First-principles data

- PtCu5Au2 (space group I4/mmm): DFT (r2SCAN) resistivity–mean free path product along the worst axis 11.2 ×10⁻¹⁶ Ω m²
- triclinic C$_{7}$H$_{13}$Cl$_{2}$Mo$_{2}$NO$_{6}$ (space group P$\bar{1}$): r²SCAN+rVV10 electron effective mass 24.00 m_e
- monoclinic Li$_{2}$In$_{2}$Te$_{3}$Se (space group C2): r²SCAN+rVV10 Bader partial charge averaged over Li sites 0.88 e, Bader partial charge averaged over In sites 0.93 e, Bader partial charge averaged over Te sites -0.85 e, Bader partial charge averaged over Se sites -1.06 e
- monoclinic Sr$_{4}$CrMoO$_{8}$ (space group C2/m): r²SCAN+U ratio of bulk to shear moduli (K/G) 1.74, longitudinal sound velocity 6.69 km/s, shear wave velocity 3.82 km/s, mean sound speed 4.24 km/s, Debye temperature θ$_{D}$ 529 K, lower limit of lattice thermal conductivity 1.4 W/m·K
- monoclinic FrTl$_{5}$Br$_{6}$ (space group C2/m): r²SCAN+rVV10 V/N 37.9 A^3/atom
- tetragonal NiZnGa$_{4}$ (space group I4/mcm): DFT (r2SCAN) bulk elastic modulus 97 GPa
- Mg14FeAlO16 (space group Pmmm): r²SCAN+U stiffness matrix element C$_{44}$ 118 GPa, stiffness matrix element C$_{55}$ 135 GPa, stiffness matrix element C$_{66}$ 151 GPa
- Fe2CoSi (space group Pmmm): DFT (r2SCAN) formation energy per atom -0.25 eV/atom
- MnRh3Ga4 (space group P4/mmm): DFT (r2SCAN) Mn 3d orbital occupancy per atom 5.8, barycentre of the filled part of the Mn 3d band referenced to the Fermi energy -2.49 eV, Rh 4d orbital occupancy per atom 8.4, barycentre of the filled part of the Rh 4d band referenced to the Fermi energy -3.06 eV, Ga 4s orbital occupancy per atom 1.0, barycentre of the filled part of the Ga 4s band referenced to the Fermi energy -7.89 eV
- triclinic Li$_{2}$BaTcCl$_{8}$ (space group P$\bar{1}$): r²SCAN+rVV10 maximum spin moment within an atomic sphere 2.02 μB
- monoclinic CuCrHfS$_{4}$ (space group P2): DFT (r2SCAN) maximum spin moment within an atomic sphere 2.78 μB
- MgGa6 (space group P4/mmm): DFT (r2SCAN) (remark: metallic, and in good metals electrons carry most of the heat) ratio of bulk to shear moduli (K/G) 3.89, longitudinal sound velocity 3.71 km/s, shear wave velocity 1.62 km/s, mean sound speed 1.83 km/s, Debye temperature θ$_{D}$ 206 K, lower limit of lattice thermal conductivity 0.55 W/m·K
- trigonal AgMgGaF$_{6}$ (space group P$\bar{3}$1c): DFT (r2SCAN) electric field gradient V$_{zz}$ at Ag -1.45 ×10²¹ V/m², (V$_{xx}$ − V$_{yy}$)/V$_{zz}$ at the Ag site 0.00, electric field gradient V$_{zz}$ at Mg 0.64 ×10²¹ V/m², (V$_{xx}$ − V$_{yy}$)/V$_{zz}$ at the Mg site 0.00, size of the Mg NMR quadrupolar coupling C$_{Q}$ 3.06 MHz, highest-frequency Mg NQR line 0.919 MHz
- orthorhombic V$_{5}$Ru$_{6}$As (space group Immm): DFT (r2SCAN) bulk elastic modulus 254 GPa
- cubic Fr$_{2}$PuI$_{6}$ (space group Fm$\bar{3}$m): r²SCAN+rVV10 V/N 46.0 A^3/atom
- monoclinic CaV$_{2}$O$_{6}$ (space group C2/c): DFT (r2SCAN) bulk elastic modulus 38 GPa [lab value: CaV2O6 (C2/m): bulk modulus = 49.1 GPa (powder, high-pressure synchrotron X-ray diffraction)]
- RbMnI2Br (space group I4cm): r²SCAN+U+rVV10 effective mass of electrons in the (001) plane 0.95 m_e, electron effective mass along the c axis 1.6 m_e
- orthorhombic TiMn$_{2}$Ir$_{3}$ (space group Cmmm): DFT (r2SCAN) density of states at the Fermi energy including spin-orbit interaction 0.36 per eV per atom, E$_{coh}$ with spin-orbit coupling 5.69 eV/atom
- CrAl6 (space group Cmcm): DFT (r2SCAN) electric field gradient V$_{zz}$ at Cr -0.92 ×10²¹ V/m², (V$_{xx}$ − V$_{yy}$)/V$_{zz}$ at the Cr site 0.20, size of the Cr NMR quadrupolar coupling C$_{Q}$ 3.33 MHz, highest-frequency Cr NQR line 1.68 MHz
- BaCaMg2Ag4 (space group R-3m): DFT (r2SCAN) Ba 5p orbital occupancy per atom 6.0, barycentre of the filled part of the Ba 5p band referenced to the Fermi energy -14.21 eV, Ag 4d orbital occupancy per atom 9.9, barycentre of the filled part of the Ag 4d band referenced to the Fermi energy -5.16 eV
- trigonal Hf$_{2}$TeSe$_{3}$ (space group P$\bar{3}$m1): r²SCAN+rVV10 effective mass of electrons in the (001) plane 0.30 m_e, electron effective mass along the c axis 0.72 m_e
- NiPd6Pt (space group P4/mmm): DFT (r2SCAN) nearest-neighbour Ni–Pd distance 2.69 Å, nearest-neighbour spacing d(Pd–Pd) 2.69 Å, nearest-neighbour Pd–Pt distance 2.74 Å
- orthorhombic BaCuPu$_{2}$N$_{4}$ (space group Cmcm): DFT (r2SCAN) size of the Cu NMR quadrupolar coupling C$_{Q}$ 6.07 MHz, highest-frequency Cu NQR line 3.42 MHz
- triclinic C$_{16}$H$_{15}$FO$_{4}$ (space group P$\bar{1}$): r²SCAN+rVV10 shifted to the HSE06 gap n (λ = 589 nm, E at 52° to a) 1.58, refractive index at 35° from [001] at a wavelength of 589 nm 1.80, n(589 nm) at 38° from the b axis 2.10
- orthorhombic Ta$_{2}$C (space group Pnma): DFT (r2SCAN) bulk elastic modulus 274 GPa
- CaLaPt2Si2 (space group P-3m1): DFT (r2SCAN) bulk elastic modulus 96 GPa
- hexagonal Sc$_{10}$Ge$_{3}$As$_{3}$ (space group P$\bar{6}$2m): DFT (r2SCAN) V/N 19.7 A^3/atom
- trigonal SrMnSeO$_{6}$ (space group P312): r²SCAN+U size of the O NMR quadrupolar coupling C$_{Q}$ 7.78 MHz, highest-frequency O NQR line 2.14 MHz
- cubic Fe$_{2}$RhGa (space group F$\bar{4}$3m): DFT (r2SCAN) volume dependence of the magnetic moment, ∂ln m/∂ln V 1.02, bulk modulus B 173 GPa
- ErVO4 (space group I41/amd): DFT (r2SCAN) (remark: 4f levels left out) hydrostatic pressure coefficient of the energy gap 7.2 meV/GPa, calculated V(dE_g/dV) -1.07 eV, calculated derivative of the smallest direct gap with respect to ln V -1.07 eV, bulk modulus B 149 GPa [lab value: bulk modulus = 134 GPa (single crystal, single-crystal XRD in helium)]
- tetragonal TaNbMnRu (space group P4mm): DFT (r2SCAN) volume-normalized absorption cross section of a small nanosphere in water (400–700 nm) 7.6 μm²/μm³, volume-normalized absorption cross section of a small nanosphere in water (700–1350 nm) 4.4 μm²/μm³
- monoclinic C$_{18}$H$_{17}$N$_{3}$O (space group P2$_{1}$/m): r²SCAN+rVV10 N 2p orbital occupancy per atom 3.7, band center ε_2p − E$_{VBM}$ of occupied N states -4.62 eV